When NbI3Br (C2/m) is calculated with r2SCAN+D3(BJ), the calculated bandgap is 0.4 eV.
When RaBiO₂I (Cmcm) is calculated with DFT-r2SCAN, the calculated bandgap is 3.3 eV.
We ran DFT-HSE06 on LaCuO₃ (Ama2) and found that its calculated bandgap is 2.5 eV.
We ran PBEsol+DMFT on LaCrCl₆ (Fm3̄m) and found that its calculated bandgap is 2.0 eV.
When Pd₆NiIn₅ (Immm) is calculated with DFT-PBEsol, the calculated bandgap is 0.0 eV.
When the (110) CaSc₄Ga₅ surface (P4/mmm) (film thickness 9.5 Å) is calculated with DFT-HSE06, the calculated bandgap is 0.0 eV.
We ran DFT-HSE06 on a (101̄0)-oriented film of Co₂Ni₂Cu (film thickness ~8 Å, plane indexed on the ordered lattice, Ir replacing the outermost Ni atoms) and found that its calculated bandgap is 0.0 eV.
We ran OFR2 on ZrVS4 (Pc) and found that its calculated bandgap is 0.0 eV.
We ran DFT-HSE06 on the (110) CaAg₂TeSe₄ surface (Imma) (film thickness 8.5 Å) and found that its calculated bandgap is 0.5 eV.
When In₂MnHfTiS₆ (C2) is calculated with DFT-r2SCAN, the calculated bandgap is 0.3 eV.
When NbIr₄Al₅ (P4/mmm) is calculated with DFT-HSE06, the calculated bandgap is 0.0 eV.
When the (001) NiAuSn₄ surface (P2₁/c) (film thickness 6.6 Å) is calculated with DFT-PBEsol, the calculated bandgap is 0.0 eV.
When the (10-10) surface of Pb4S2SeTe (R-3m) (3.7 Å film) is calculated with r2SCAN+rVV10, the calculated bandgap is 0.8 eV.
We ran DFT-HSE06 on the (101) Sc₂NbSi₂ surface (P4/mbm) (film thickness 13.0 Å) and found that its calculated bandgap is 0.0 eV.
We ran DFT-HSE06 on the (101̄0) BeZn₂STe₂ surface (P6₃mc) (film thickness 10.4 Å) and found that its calculated bandgap is 2.2 eV.
When B-tantalum pentoxide is calculated with DFT-r2SCAN, the calculated bandgap is 3.6 eV. In experiments on Ta2O5 (phase not stated), the band gap is 4.2 eV (300 K).
When the (112̄0) RbNaTlBi surface (R3m) (film thickness 7.9 Å) is calculated with DFT-PBEsol, the calculated bandgap is 0.3 eV.
When the (111) PdZn₃ surface (Pm3̄m) (film thickness 6.6 Å) is calculated with DFT-HSE06, the calculated bandgap is 0.0 eV.
When the (010) Rb₂ZrCl₄Br₂ surface (C2/m) (film thickness 7.2 Å) is calculated with DFT-HSE06, the calculated bandgap is 4.6 eV. As measured, bulk Rb2ZrCl4Br2 (alloy, Fm-3m) has an optical gap of 3.78 eV (optical band gap).
We ran DFT-HSE06 on the (100) trinickel boride surface (Cmcm) (film thickness 5.4 Å) and found that its calculated bandgap is 0.0 eV. Measurements on bulk Ni3B (Pnma) find a band gap of 0 eV (a metal, no gap).
When the (110) RhCoZnAl surface (F4̄3m) (film thickness 10.3 Å) is calculated with DFT-HSE06, the calculated bandgap is 0.0 eV.
When PdPtSi₂S₆ (Cm) is calculated with DFT-HSE06, the calculated bandgap is 2.3 eV.
We ran DFT-HSE06 on Ba₄GaGe₇ (P6̄m2) and found that its calculated bandgap is 0.0 eV.
We ran HSE06+D3(BJ) on ordered Ta₀.₅Nb₀.₅Se₀.₂₅S₂.₇₅ (Pm) (remark: doubtful) and found that its calculated bandgap is 0.4 eV.